First-principles data

## vacancy-ordered double perovskite cesium tellurium iodide
r²SCAN results
net magnetic moment: 0.00 μB per atom

## RuMnSr2O6 [No. 87], double counting: following, kelvin: 600
PBEsol+DMFT at 600 K results
magnetic ions' share of the states at the poorer edge of that gap: 12 %

## AlNi2Sc [No. 225]
PBE results
density: 5.65 g/cm³
energy above competing phases: -12 meV/atom
cohesive energy: 4.90 eV/atom
states at Fermi level: 0.58 per eV per atom

## lithium orthothiosilicate (Li4SiS4) [No. 137]
PBEsol results
volume: 18.9 Å³ per atom

## GaSiBr3 [P21/m], gap: HSE06, wavelength: 589, thickness: 500
an independent-particle absorption spectrum (r2SCAN+rVV10, shifted to HSE06's gap) results
calculated height of the onset of absorption above the band gap: 0.61 eV
spread of the onset of absorption between polarisations: 0.89 eV
absorption coefficient at 589 nm: 0.43 per μm
limiting solar efficiency of a film 500 nm thick: 10.4 %
refractive index at 589 nm: 2.27
birefringence at 589 nm: 0.104

## IrTa [No. 221]
PBE results
net magnetic moment: 0.00 μB per atom

## HgAgTlTe2 [No. 36]
r2SCAN+rVV10 results
volume: 31.4 Å³ per atom

## hexagonal lutetium hydroxide
r²SCAN results
formation energy: -2.07 eV per atom

## tetragonal bismuth oxybromide
r2SCAN+rVV10 results
density: 8.08 g/cm³
energy above competing phases: -90 meV/atom
cohesive energy: 3.59 eV/atom
expt.: density = 8.082 g/cm³ (tetragonal, 288 K)

## TeI2 [Pbca]
r2SCAN+rVV10 results
formation energy: -0.05 eV per atom

## PtKRbC2 [No. 11]
r2SCAN+rVV10 results
volume: 24.4 Å³ per atom

## CuRb2SbBr6 [No. 87]
HSEsol results
calculated band gap: 1.42 eV

## HgRhF6 [R-3]
r²SCAN results
density: 6.19 g/cm³
energy above competing phases: -44 meV/atom
cohesive energy: 3.07 eV/atom

## beta-diniobium nitride [No. 162]
r²SCAN results
shear modulus: 134.5 GPa
Young's modulus: 346 GPa

## OsUKO6 [No. 216]
r²SCAN results
formation energy: -2.24 eV per atom

## Pt3MgSr2 [No. 166]
PBE results
density: 10.24 g/cm³
energy above competing phases: 33 meV/atom
cohesive energy: 4.35 eV/atom
states at Fermi level: 0.33 per eV per atom

## Ti3Fe4NiO12 [No. 1]
r2SCAN+U results
volume: 10.4 Å³ per atom

## MnNiRb2Cl6 [No. 123]
r2SCAN+U results
formation energy: -1.72 eV per atom

## gillespite-type CrBaSi4O10
r2SCAN+U results
calculated band gap: 3.17 eV

## Pd7PrB [No. 129]
r2SCAN+rVV10 results
density: 10.67 g/cm³
energy above competing phases: 14 meV/atom
states at Fermi level: 0.44 per eV per atom

## RuPtTe4 [No. 31]
r²SCAN results
mass that the first step takes up as O2: 11.9 %

## WErB2 [No. 62]
PBE results
formation energy: -0.45 eV per atom

## PtCs3I [No. 187]
HSE06 results
calculated least direct gap: 2.99 eV

## Li3Ti4O9 [Cm]
r²SCAN results
largest atomic moment: 0.20 μB
magnetisation: 0.01 T
size of the spin polarisation at Fermi level: 31 %
lead of parallel spins over the best other order: 10 meV per magnetic atom

## potassium orthogermanate (K4GeO4) [No. 15]
PBE results
density: 2.78 g/cm³
energy above competing phases: -62 meV/atom
cohesive energy: 3.83 eV/atom

## PbTl2F6 [No. 164]
r2SCAN+rVV10 results
net magnetic moment: 0.00 μB per atom

## Fe3Li5O8 [No. 5]
r2SCAN+U results
net magnetic moment: 0.19 μB per atom

## Co4Fe7Si5 [No. 38]
r²SCAN results
density: 7.48 g/cm³
energy above competing phases: 28 meV/atom
cohesive energy: 5.00 eV/atom
states at Fermi level: 0.31 per eV per atom

## matlockite lead chlorofluoride
r2SCAN+rVV10 results
volume: 20.0 Å³ per atom
expt.: volume = 20.32 Å³/atom (diffraction)

## Ag2CsF7 [No. 60]
r²SCAN results
mass that the first step gives off as F2: 2.0 %

## half-Heusler BiMgLi
r²SCAN results
formation energy: -0.36 eV per atom

## ZrZnLu2O6 [No. 36]
HSE06 results
volume: 12.1 Å³ per atom